trigonal Al4 S1 Se1 Te2 (P3m1, #156) (at 2 GPa) was studied in PBE+D3(BJ), where its unit cell dimension a equals 3.812 angstrom, its c lattice constant equals 15.93 angstrom, its theoretical density equals 3.927 g/cm^3, its average nearest-neighbor distance equals 2.494 angstrom, its shortest Te nearest-neighbour distance equals 2.602 angstrom and its maximum first-shell Te–neighbour separation r_max equals 2.603 angstrom.

Within GGA-PBEsol, rutile manganese difluoride (+3.6% biaxial strain in the (001) plane) (remark: not the ground state) is found to have a unit cell dimension a of 5.068 angstrom, a c lattice constant of 3.211 angstrom, a theoretical density of 3.743 g/cm^3, an average nearest-neighbor distance of 2.129 angstrom, a shortest F nearest-neighbour distance of 2.129 angstrom and a maximum first-shell F–neighbour separation r_max of 2.185 angstrom. In experiments on unstrained MnF2 (tetragonal, P42/mnm), the density is 3980 kg/m³, or 3.98 g/cm³ (298 K). In experiments on unstrained MnF2 (tetragonal, distorted rutile, P42/mnm), a = 4.873, c = 3.31 Å.

orthorhombic B1 Eu2 F1 N2 (Pnma, #62) was studied in PBE+U, where its unit cell dimension a equals 11.69 angstrom, its b lattice parameter equals 3.909 angstrom and its c lattice constant equals 9.173 angstrom.

Within GGA-PBEsol, ZrTi7N8 (P2/m) (+1.2% uniaxial strain along [001]) is found to have a unit cell dimension a of 5.197 angstrom, a b lattice parameter of 2.995 angstrom, a c lattice constant of 10.10 angstrom, a theoretical density of 5.774 g/cm^3, an average nearest-neighbor distance of 2.103 angstrom and a shortest N nearest-neighbour distance of 2.072 angstrom.

orthorhombic Ge2 Mn2 Nb4 Si3 (Ibam, #72) was studied in GGA-PBE, where its unit cell dimension a equals 8.014 angstrom, its b lattice parameter equals 16.32 angstrom and its c lattice constant equals 5.050 angstrom.

Within GGA-PBE, monoclinic Nb3 O8 Ti1 (C2/m, #12) (-1.5% biaxial strain in the (001) plane) is found to have a unit cell dimension a of 9.569 angstrom, a b lattice parameter of 5.865 angstrom, a c lattice constant of 4.943 angstrom, a theoretical density of 5.443 g/cm^3, an average nearest-neighbor distance of 2.019 angstrom and a shortest Ti nearest-neighbour distance of 2.011 angstrom.

Within GGA-PBEsol, MgZn5O6 (R3) (-1% biaxial strain in the (0001) plane) is found to have a unit cell dimension a of 5.560 angstrom, a c lattice constant of 15.79 angstrom, a theoretical density of 5.272 g/cm^3, an average nearest-neighbor distance of 1.964 angstrom, a shortest O nearest-neighbour distance of 1.958 angstrom and a maximum first-shell O–neighbour separation r_max of 1.983 angstrom.

Within GGA-PBE, In2GaAl5N8 (P3m1) (-1.6% biaxial strain in the (0001) plane) is found to have a unit cell dimension a of 3.190 angstrom, a c lattice constant of 21.37 angstrom, a theoretical density of 4.818 g/cm^3, an average nearest-neighbor distance of 1.927 angstrom, a shortest Ga nearest-neighbour distance of 1.939 angstrom and a maximum first-shell Ga–neighbour separation r_max of 1.961 angstrom.

Within GGA-PBE, orthorhombic Co3 Ni1 Si8 (Cmmm, #65) is found to have a unit cell dimension a of 7.605 angstrom, a b lattice parameter of 10.74 angstrom, a c lattice constant of 3.790 angstrom, a theoretical density of 4.939 g/cm^3, an average nearest-neighbor distance of 2.313 angstrom and a shortest Ni nearest-neighbour distance of 2.342 angstrom.

Within GGA-PBEsol, tetragonal Al1 As4 Ga2 In1 (P-4m2, #115) is found to have a unit cell dimension a of 4.078 angstrom, a c lattice constant of 11.55 angstrom, a theoretical density of 5.022 g/cm^3, an average nearest-neighbor distance of 2.480 angstrom, a shortest As nearest-neighbour distance of 2.460 angstrom and a maximum first-shell As–neighbour separation r_max of 2.601 angstrom.

hexagonal Sb1 Se4 V1 (P-6m2, #187) (spins ferromagnetic) was studied in PBE+D3(BJ), where its unit cell dimension a equals 3.468 angstrom, its c lattice constant equals 12.82 angstrom, its theoretical density equals 6.074 g/cm^3 and its average nearest-neighbor distance equals 2.652 angstrom.

RbLiAu2 (P4/mmm) (at 4 GPa) was studied in GGA-PBEsol, where its unit cell dimension a equals 3.170 angstrom, its c lattice constant equals 7.786 angstrom, its theoretical density equals 10.32 g/cm^3, its average nearest-neighbor distance equals 2.785 angstrom, its shortest Au nearest-neighbour distance equals 2.657 angstrom and its maximum first-shell Au–neighbour separation r_max equals 2.854 angstrom.

Within r2SCAN meta-GGA, hexagonal Cu1 Sb1 Sr1 (P6_3/mmc, #194) (-2% uniaxial strain along [0001]) is found to have a unit cell dimension a of 4.529 angstrom, a c lattice constant of 8.719 angstrom, a theoretical density of 5.853 g/cm^3, an average nearest-neighbor distance of 2.878 angstrom, a shortest Sb nearest-neighbour distance of 2.615 angstrom and a maximum first-shell Sb–neighbour separation r_max of 2.615 angstrom. Experimentally, unstrained Cu1 Sb1 Sr1 (P63/mmc) has a = 4.527, c = 8.749 Å (295 K, powder XRD).

Within r2SCAN+D3(BJ), monoclinic Hf3 S5 Se3 Zr1 (Cm, #8) (-0.5% biaxial strain in the (100) plane) is found to have a unit cell dimension a of 24.97 angstrom, a b lattice parameter of 3.666 angstrom, a c lattice constant of 6.344 angstrom, a theoretical density of 6.045 g/cm^3, an average nearest-neighbor distance of 2.569 angstrom and a shortest Zr nearest-neighbour distance of 2.551 angstrom.

Mg3Fe9O16 (C222) was studied in PBE+U, where its unit cell dimension a equals 8.517 angstrom, its b lattice parameter equals 8.567 angstrom and its c lattice constant equals 8.571 angstrom.

monoclinic Be1 Cd2 Hg1 Te4 (Pm, #6) was studied in GGA-PBE, where its unit cell dimension a equals 6.428 angstrom, its b lattice parameter equals 4.483 angstrom, its c lattice constant equals 9.022 angstrom, its theoretical density equals 6.035 g/cm^3, its average nearest-neighbor distance equals 2.663 angstrom and its cell angle beta (conventional cell) equals 90.01 deg.